VO2 (P21/c, No. 14), on the lattice of HfO2 | GGA-PBEsol | density of states within about 0.4 eV of the Fermi level: 0.447 states/eV per atom | spin polarisation near the Fermi level: 82.41 %
CuAl3 (C2/m, No. 12) | MACE-MPA-0 (machine-learned potential) (remark: without LO-TO splitting) | top optical phonon: 308 cm⁻¹
Ti3VO8 (P-4m2, No. 115), -3% uniaxial strain along [001] | GGA-PBE | mean transverse strain: 0.836 %
MoTiAgAl6 (P2), at 7.5 GPa | CHGNet 0.3.0 (machine-learned potential) | volume: 15 Å³ per atom
CdInAlO4 (R3m), -0.8% biaxial strain in the (11-20) plane | GGA-PBEsol | lattice constant c: 26.78 Å | density: 6.189 g/cm³ | mean distance to the nearest neighbour: 1.988 Å | shortest distance from O to its first shell of neighbours: 1.835 Å | longest distance from O to its first shell of neighbours: 2.213 Å | strain normal to the (11-20) plane: 0.958 %
Ti2Pt2SSe7 (P3m1, No. 156) | PBE+D3(BJ) | volume: 20 Å³ per atom
NiAl6 (R-3m), -2.4% biaxial strain in the (0001) plane | GGA-PBEsol | lattice constant a: 2.747 Å | lattice constant c: 46.80 Å | density: 3.592 g/cm³ | mean distance to the nearest neighbour: 2.621 Å | shortest distance from Al to its first shell of neighbours: 2.451 Å | longest distance from Al to its first shell of neighbours: 2.876 Å
WMo2CrN4 (P3m1, No. 156) | MACE-MPA-0 (machine-learned potential) | bulk modulus: 409 GPa
InGa2N3 (Cmc21, No. 36) | GGA-PBEsol | computed band gap: 0.8 eV
C (Fd-3m, No. 227) | WC | volume: 6 Å³ per atom [experimental value: volume = 5.67 Å³/atom (313 K, diffraction)]
SrPbSe2 (R-3m, No. 166) | PET-OMAD-S (machine-learned potential) | energy of formation: -1.3 eV per atom
MnFeP2Se6, isolated sheet, on the lattice of MnFeP2S6 | HSE06 hybrid DFT | largest spin moment on one atom: 4.353 μB
Sc2BiFeO6 (Cm, No. 8), +1% biaxial strain in the (001) plane | PBE+U | largest spin moment on one atom: 3.757 μB
AuAg2CuIn (R3m, No. 160) | r2SCAN meta-GGA | density of states within about 0.2 eV of the Fermi level: 0.281 states/eV per atom
HfWN2 (C2/m, No. 12) | PET-OMAD-S (machine-learned potential) | volume: 11 Å³ per atom
WMoS2Se2 (P-6m2, No. 187), -2.4% biaxial strain in the (0001) plane | GFN1-xTB (tight binding) (remark: doubtful: it relaxed to a cell whose proportions differ from the given one's by over 8%) | volume: 17 Å³ per atom
EuGa2 (P6/mmm) | GGA-PBEsol (remark: doubtful) | density of states within about 0.2 eV of the Fermi level: 1.278 states/eV per atom | spin polarisation near the Fermi level: 56.99 %
ordered CdSe0.5Te0.5 (R-3m, No. 166), +1.2% biaxial strain in the (0001) plane | GGA-PBEsol | volume: 25 Å³ per atom
ordered ZrS0.25Se1.75, isolated sheet, +3% biaxial strain in its plane | r2SCAN meta-GGA | electron affinity: 5.0 eV
Ru2Pt (P-62m) | GGA-PBEsol | resistivity times mean free path, ρλ (along c): 4.633 10⁻¹⁶ Ω m²
Na3AsS4 (P-421c, No. 114), +2.4% biaxial strain in the (100) plane, other dimensions held | GGA-PBE | mean distance to the nearest neighbour: 2.480 Å | shortest distance from As to its first shell of neighbours: 2.206 Å | longest distance from As to its first shell of neighbours: 2.207 Å
ZrSi3O8 (Pm, No. 6) | GGA-PBE (remark: doubtful) | mean electron mass: 1.30 electron masses
ZrSe2, sheet, +1.5% uniaxial strain in its plane, at right angles to a shortest lattice vector | GGA-PBEsol | lowest optical phonon at the zone centre (negative if imaginary): 102.5 cm⁻¹
Fe3Co4PtPd4 (Pmm2, No. 25) | SevenNet-0 (machine-learned potential) | bulk modulus: 137 GPa